Computed values

HfO2 (hafnia) (space group Pmn21)
functional: r²SCAN
formation energy from the elements: -3.8 eV atom⁻¹
experimental value: HfO2 (phase not stated): formation enthalpy = -1113.7 kJ/mol

Na2CN2 (disodium cyanamide) (space group C2/m)
functional: r²SCAN
formation energy from the elements: -0.6 eV atom⁻¹

Ca2LaY5Te8 (space group R-3m)
functional: r2SCAN+rVV10
formation energy from the elements: -1.7 eV atom⁻¹

MnSn2 (manganese distannide) (space group I4/mcm)
functional: r²SCAN
formation energy from the elements: 0.0 eV atom⁻¹
experimental value: formation enthalpy = -27.4 kJ/mol (tetragonal, 298 K)

Ag3In8Ga (space group I4/mmm)
functional: r²SCAN
formation energy from the elements: -0.1 eV atom⁻¹

YAg (space group Cmcm)
functional: r²SCAN
formation energy from the elements: -0.3 eV atom⁻¹
experimental value: YAg (Pm-3m): formation enthalpy = -53.6 kJ/mol, or -0.278 eV/atom

In3BO3 (space group P63/m)
functional: r2SCAN+rVV10
formation energy from the elements: -1.5 eV atom⁻¹

kesterite Ag2ZnSnTe4
functional: r2SCAN+rVV10
formation energy from the elements: -0.2 eV atom⁻¹

pilsenite (Bi4Te3)
functional: optB86b-vdW
formation energy from the elements: -0.2 eV atom⁻¹

CsLiSi2Te3 (space group R3c)
functional: r²SCAN
formation energy from the elements: -0.4 eV atom⁻¹

LiBaN (space group P213)
functional: r2SCAN+rVV10
formation energy from the elements: -0.6 eV atom⁻¹

dimorphite (As4S3) (space group Pnma)
functional: r2SCAN+rVV10
formation energy from the elements: -0.1 eV atom⁻¹